DFT results

Task: estimate the PBEsol result for AgAu3 (No. 25).
Answer: unit-cell parameter a 2.821 Å, lattice constant b 4.774 Å, c 5.030 Å, density ρ 17.13 g/cc, average nearest-neighbor distance 2.821 Å and mean bond length at the Au site for 12-fold coordination 2.884 Å

Q: What does DD-PBE0 give for rock salt HRb?
A: The calculated E_gap is 5.33 eV.
In the lab, it shows a band gap of 4.91 eV (powder, optical transmission).

Task: estimate the r2SCAN result for Cd5SSe4 (No. 160).
Answer: atomic volume 28.1 Å^3/atom

Q: What does PET-OMAD-S (machine-learned potential) give for Al2Ga2InSb5 (No. 44)?
A: The heat of formation is -0.11 eV/atom.

Q: What does PET-OMat-S (machine-learned potential) give for Al3PAs2 (Imm2) (at 4 GPa)?
A: The isotropic average of the lattice thermal conductivity tensor at 300 K is 44.69 W/m·K and the κl,avg (300 K, no isotope scattering) is 44.69 W/m·K.

Task: estimate the PBEsol result for Mo6N (No. 162).
Answer: density of states within about 0.2 eV of the Fermi energy 0.868 states/eV per atom, isotropic shear modulus μ (Hill approximation) 70.72 GPa, polycrystalline Young's modulus (Hill) 195.7 GPa, second-order elastic constant C11 405.0 GPa, second-order elastic constant C12 232.7 GPa and second-order elastic constant C13 201.3 GPa

Q: What does PBEsol give for CaF6He2Ti (No. 225)?
A: The Poisson's ratio νH in the Hill approximation is 0.317, the aggregate compressional wave velocity VP is 6.196 km s⁻¹, the speed of sound (shear waves, polycrystal) is 3.207 km s⁻¹ and the θD from the mean sound velocity is 443.4 K.

Q: What does PBEsol give for AgIn2 (P63/mmc)?
A: The density of states within about 0.2 eV of the Fermi energy is 0.344 states/eV per atom, the orientationally averaged unscreened plasma frequency is 7.204 eV, the bare in-plane plasma frequency ωp,ab is 7.693 eV, the ħω_p,c is 6.109 eV, the mean ρ0 × λ over crystal directions is 11.44 10⁻¹⁶ Ω m² and the basal-plane ρλ is 10.37 10⁻¹⁶ Ω m².

Task: estimate the PBEsol result for AlNiPtZn (No. 119).
Answer: mean ρ0 × λ over crystal directions 10.47 10⁻¹⁶ Ω m², basal-plane ρλ 15.07 10⁻¹⁶ Ω m², product of resistivity and electron mean free path along the c direction 6.506 10⁻¹⁶ Ω m², Poisson's ratio νH in the Hill approximation 0.337, aggregate compressional wave velocity VP 5.032 km s⁻¹ and speed of sound (shear waves, polycrystal) 2.496 km s⁻¹

Q: What does PBEsol give for Co2RuV (No. 123)?
A: The incompressibility is 286 GPa.

Q: What does vdW-DF3-opt1 give for wurtzite CdS?
A: The calculated lowest direct bandgap is 0.987 eV.
In experiments on it, the band gap is 2.5 eV (wurtzite).

Task: estimate the PBEsol result for BaPbTe2 (No. 160).
Answer: incompressibility 37 GPa

Q: What does PET-MAD-S 1.6 (machine-learned potential) give for AsCuGeTe (No. 160)?
A: The second-order elastic constant C44 is 25.17 GPa, the Poisson's ratio νH in the Hill approximation is 0.320, the aggregate compressional wave velocity VP is 4.015 km s⁻¹, the speed of sound (shear waves, polycrystal) is 2.067 km s⁻¹ and the θD from the mean sound velocity is 236.6 K.

Task: estimate the r2SCAN result for V2Pt3Zn (P4/mmm) (-1.5% uniaxial strain along [001]).
Answer: wavenumber of the lowest-lying optical phonon at the Brillouin zone centre (negative if imaginary) 69.04 1/cm

Q: What does AM05 give for Au2Ti (No. 139) (-2.4% biaxial strain parallel to (100))?
A: The density of states within about 0.2 eV of the Fermi energy is 0.650 states/eV per atom, the average band velocity magnitude at EF is 1.915 10⁵ m/s, the near-EF spin polarization is 14.29 % and the max. atomic spin moment ms is 0.168 μB.

Q: What does PBE0 give for monoclinic Cu2S3Si (uniaxial strain ∥ [001]: +1.2%)?
A: The calculated lowest direct bandgap is 3.130 eV, the elastic strain energy is 0.831 meV atom⁻¹ and the uniaxial tensile stress (negative in compression) is 1.259 GPa.
Experiment gives unstrained Cu2S3Si (Cc) a band gap of 2.56 eV (powder).

Task: estimate the HISS result for AuCuIn2 (No. 38) (remark: doubtful: it relaxed to a cell whose proportions differ from the given one's by over 8%).
Answer: density of states within about 0.2 eV of the Fermi energy 0.297 states/eV per atom and average band velocity magnitude at EF 10.77 10⁵ m/s

Task: estimate the r2SCAN result for Cl4Rb2Zn (No. 139) (remark: without LO-TO splitting).
Answer: highest-frequency Γ mode without LO–TO splitting 220 1/cm

Q: What does r2SCAN give for BaCu3O4 (No. 65)?
A: The atomic volume is 14.9 Å^3/atom.
Experimentally, it has a volume of 14.80 Å³/atom (diffraction).

Task: estimate the HSE06 result for MoN (No. 194) (-1.2% biaxial strain parallel to (11-20)).
Answer: wavenumber of the lowest-lying optical phonon at the Brillouin zone centre (negative if imaginary) 126.1 1/cm

Task: estimate the PBEsol result for AlGa2N3 (No. 119) (uniaxial strain ∥ [110]: -0.8%).
Answer: elastic strain energy 0.389 meV atom⁻¹ and uniaxial tensile stress (negative in compression) -1.342 GPa

Q: What does PBEsol give for Ga2GeN4Zn (No. 121) (+4.5% biaxial strain parallel to (001))?
A: The atomic volume is 11.7 Å^3/atom.

Q: What does r²SCAN+D3(BJ) give for Ga4S2SeTe (No. 8) (+2% biaxial strain parallel to (100))?
A: The atomic volume is 25.6 Å^3/atom.

Q: What does CAM-B3LYP give for MgS2Zn (No. 115) (remark: doubtful: differences from other cells or methods may come from unequal k-meshes, smearings or other settings)?
A: The calculated E_gap is 6.63 eV.